First-principles data

berthierite (FeSb₂S₄) (Pnma) | DFT-r2SCAN | E_form -0.34 eV/atom; vs measured: formation enthalpy = -256.2 kJ/mol (298.15 K, critical compilation of equilibrium and calorimetric data)
CoP3 (Im-3) | PBE+D3 | a-axis lattice constant 7.640 Å; vs measured: a = 7.707 Å
ZrIrSn (P6̄2c) | optB86b-vdW | mean atomic volume 19.1 Å³ per atom; vs measured: ZrIrSn (P-62m): volume = 18.88 Å³/atom (diffraction)
Zn₃P₂S₈ (P4̄n2), structure from r2SCAN relaxation | G₀W₀@r2SCAN, plus r2SCAN's shift by spin-orbit coupling | calculated Eg^dir 4.12 eV; vs measured: band gap = 3.12 eV (optical)
tetragonal CsO₂ | BEEF-vdW | local spin moment on O 0.33 μB
A15 Nb₃Au | RPBE | mean atomic volume 18.3 Å³ per atom; vs measured: volume = 17.56 Å³/atom (diffraction)
zincochromite (ZnCr₂O₄) | HSEsol | a-axis lattice constant 8.245 Å; vs measured: a = 8.3 Å (spinel)
fcc Ag | vdW-DF3-opt2 | longitudinal sound speed 3.76 km s⁻¹ | transverse speed of sound 1.72 km s⁻¹ | θD 221 K; vs measured: longitudinal speed of sound = 3704 m/s (isotropic, derived from tabulated elastic moduli), transverse speed of sound = 1.59 km/s (293 K, isotropic solid), Debye temperature = 215 K (representative value)
LiGaO₂ (Pna2₁) | vdW-DF-cx | rigidity modulus μ of the isotropic aggregate 45.5 GPa | tensile modulus (isotropic) 117 GPa | isotropic Poisson ratio ν 0.281 | elastic tensor component C11 165 GPa | elastic tensor component C12 69.9 GPa | elastic tensor component C13 52.5 GPa
Nb₅Ge₃ (I4/mcm) | BEEF-vdW | mean atomic volume 16.9 Å³ per atom
Bi₄GeTe₇ (P3̄m1) | SCAN | E_form -0.13 eV/atom; vs measured: formation enthalpy = -191 kJ/mol
beta-AgI (P63mc) | DFT-r2SCAN | a-axis lattice constant 4.651 Å | unit cell dimension c 7.596 Å; vs measured: a = 4.596, c = 7.5 Å (iodargyrite, zincite type, 298 K, X-ray diffraction)
cubic Mg₂Sn | DFT-r2SCAN | static εr 21.6; vs measured: static permittivity = 23.75
spinel ZnCr₂S₄ | LAK | E_form -1.12 eV/atom
Gd(NO₃)(OH)₂ (P2₁) | r2SCANh | calculated Eg^dir 5.27 eV
antifluorite Na₂Te | MACE-MPA-0 (a learned potential that was trained on PBE), at its own relaxed structure and not DFT's | E_form -0.95 eV/atom; vs measured: formation enthalpy = -84 kcal/mol (298 K)
antifluorite Li₂Te | r2SCANh | calculated band gap Eg 3.40 eV
NaInO₂ (R3̄m) | DFT-r2SCAN | cohesive energy E_coh 4.16 eV/atom
HgCr2S4 (Fd-3m) | optB88-vdW | magnetic moment per atom 0.86 μB per atom; vs measured: saturation moment per atom = 0.757 μB (spinel, 4 K)
Mg10Si3O14(OH)4 (Pnn2) | BLYP | mean atomic volume 9.3 Å³ per atom; vs measured: volume = 8.94 Å³/atom (diffraction)
zircon-type TbVO₄ | DFT-HSE06 | elastic tensor component C33 330 GPa | elastic tensor component C44 49.5 GPa | elastic tensor component C66 17.8 GPa; vs measured: C66 = 13.1 GPa
CdI2-type MnI₂ | r2SCANh | a-axis lattice constant 4.162 Å | unit cell dimension c 7.135 Å; vs measured: a = 4.168, c = 6.834 Å (hexagonal)
Zn₂P₂S₆ (C2/m) | r2SCAN+rVV10 | mean atomic volume 19.8 Å³ per atom
Ba(N₃)₂ (P2₁/m) | BLYP | mean atomic volume 17.6 Å³ per atom